crystal & symmetry & system & method & remark & result & expt. \\
\hline
V2Nb2MoC5 & R-3m & - & GGA-PBE & - & formation energy per atom -0.4 eV atom⁻¹ & - \\
calcium manganese oxide (CaMn$_2$O$_3$) & P2$_1$/m, monoclinic & - & r²SCAN & - & net magnetic moment μ 0.0 Bohr magnetons per atom & - \\
LiSbTe$_2$ & P-3m1, trigonal & -3% uniaxial strain along [0001] & HSE06@PBE & - & theoretical bandgap energy 0.8 eV & - \\
titanium cobalt germanide (TiCo$_6$Ge$_6$) & P6/mmm, hexagonal & +1% biaxial strain in the (11-20) plane & MACE-MPA-0 (machine-learned potential) & - & volume 13 Å3/atom & - \\
ordered ZnS$_{0.5}$Se$_{0.5}$ & R-3m, rhombohedral & - & GGA-PBEsol & - & formation energy per atom -0.5 eV atom⁻¹ & - \\
sulphur (S) & P3$_1$21, trigonal & - & SevenNet-l3i5 (machine-learned potential) & doubtful: it relaxed to a cell whose proportions differ from the given one's by over 8% & lowest zone-center optical phonon frequency (negative if imaginary) 47.54 cm^-1 & - \\
lithium hafnium oxide (Li$_8$HfO$_6$) & R-3, rhombohedral & -2.4% biaxial strain in the (11-20) plane & PBE0@PBE & - & theoretical E$_g$^dir 8.371 eV & - \\
lithium cobalt iron germanide (LiCo$_3$Fe$_3$Ge$_4$) & R3m, rhombohedral & - & GGA-PBE & - & volume 13 Å3/atom & - \\
AlNO$_4$ & I-4, tetragonal & - & LDA & - & theoretical bandgap energy 6.0 eV & - \\
CdZnSe2 & P3m1 & -0.5% biaxial strain in the (0001) plane & WC & - & strain energy 0.367 meV/atom; half-trace of the in-plane stress tensor (compression negative) -0.475 GPa & - \\
indium gold sulfide (InAuS$_3$) & C2/c, monoclinic & -1.2% biaxial strain in the (100) plane & HSE06@PBE & - & theoretical E$_g$^dir 1.415 eV & - \\
ordered Hg$_{0.25}$Zn$_{0.75}$S & P3m1, trigonal & - & Stillinger-Weber (force field) & - & volume 21 Å3/atom & - \\
intermetallic BaTl$_2$ & P6$_3$/mmc, hexagonal & +1% biaxial strain in the (0001) plane & GGA-PBEsol & - & strain energy 1.448 meV/atom; half-trace of the in-plane stress tensor (compression negative) 0.813 GPa & - \\
ordered W$_{0.5}$Mo$_{0.5}$S$_2$ & - & freestanding sheet, +3% uniaxial strain in its plane, at right angles to a shortest lattice vector & GGA-PBEsol & - & lowest zone-center optical phonon frequency (negative if imaginary) 137.5 cm^-1 & - \\
GaBNP & P-6m2 & - & PBE+D3(BJ) & - & volume 15 Å3/atom & - \\
zirconium vanadium hydride (ZrV$_2$H$_4$) & I4$_1$/a, tetragonal & - & GGA-PBE & - & a 5.454 angstrom; lattice constant c 7.889 angstrom; crystallographic density D$_x$ 5.580 g/cm³; average nearest-neighbor distance ⟨d$_{NN}$⟩ 1.836 angstrom; minimum first-shell distance around H 1.799 angstrom; largest H–ligand distance in the first coordination shell 2.103 angstrom & - \\
ordered WS$_{1.75}$Te$_{0.25}$ & P3m1, trigonal & - & PET-OMAD-S+D3(BJ) (machine-learned potential) & - & volume 17 Å3/atom & - \\
SnSi$_3$C$_2$Ge$_2$ & P3m1, trigonal & - & GFN1-xTB (tight binding) & - & DOS near E$_F$ (about ±0.2 eV) 0.222 states/eV per atom & - \\
Mn$_6$SnGeC$_2$ & P4/mmm, tetragonal & - & PET-OMat-S (machine-learned potential) & - & lowest zone-center optical phonon frequency (negative if imaginary) 97.87 cm^-1 & - \\
CdHgSSe & R3m & -1% uniaxial strain along [0001] & GGA-PBEsol & - & average transverse strain 0.316 % & - \\
CoNi$_3$Ge$_2$Si$_2$ & Pm, monoclinic & +0.5% biaxial strain in the (001) plane & GGA-PBEsol & - & volume 12 Å3/atom & - \\
Hf$_2$GeO$_6$ & I4/mmm, tetragonal & - & SevenNet-0 (machine-learned potential) & - & lowest zone-center optical phonon frequency (negative if imaginary) -196.9 cm^-1 & - \\
cadmium mercury zinc telluride (CdHgZnTe$_3$) & P3m1, trigonal & -3.6% biaxial strain in the (0001) plane, other dimensions held & GGA-PBEsol & - & lowest zone-center optical phonon frequency (negative if imaginary) 16.93 cm^-1 & - \\
arsenic(III) selenide (As$_2$Se$_3$) & - & freestanding sheet & HSE06 & - & electron affinity (EA) 3.8 eV & - \\
L21 MnRu$_2$Ge & - & - & GGA-PBEsol & not the ground state & lowest zone-center optical phonon frequency (negative if imaginary) 197.0 cm^-1 & - \\
Nb$_2$CN & P4/mmm, tetragonal & +3% uniaxial strain along [100] & GGA-PBE & - & theoretical bandgap energy 0.0 eV & - \\
antifluorite potassium bromoplatinate & - & - & vdW-DF-cx & - & volume 30 Å3/atom & volume 30.80 Å³/atom (diffraction) \\
Ga3PSb2 & Imm2 & -3.6% biaxial strain in the (010) plane, other dimensions held & MACE-MPA-0 (machine-learned potential) & without LO-TO splitting & highest-frequency Γ mode without LO–TO splitting 371 cm^-1 & - \\
ordered Hf$_{0.75}$Zr$_{0.25}$O$_2$ & Pmm2, orthorhombic & +1% uniaxial strain along [001], other dimensions held & GGA-PBEsol & - & electron effective mass 0.96 m₀ & - \\
BiSbSeTe$_2$ & - & freestanding sheet, +3.2% uniaxial strain in its plane, at right angles to a shortest lattice vector & r²SCAN & - & electron effective mass 0.11 m₀ & - \\
Fe2Ag3Cu2Ga & Pmmm & - & GGA-PBE & - & N(E$_F$) 1.091 states/eV per atom; degree of spin polarisation around E$_F$ -68.90 %; largest local spin magnetic moment μ$_{spin}$ 2.660 μ_B & - \\
V$_2$CO$_2$ & - & freestanding sheet & PBE+SOC & - & theoretical bandgap energy 0.0 eV & - \\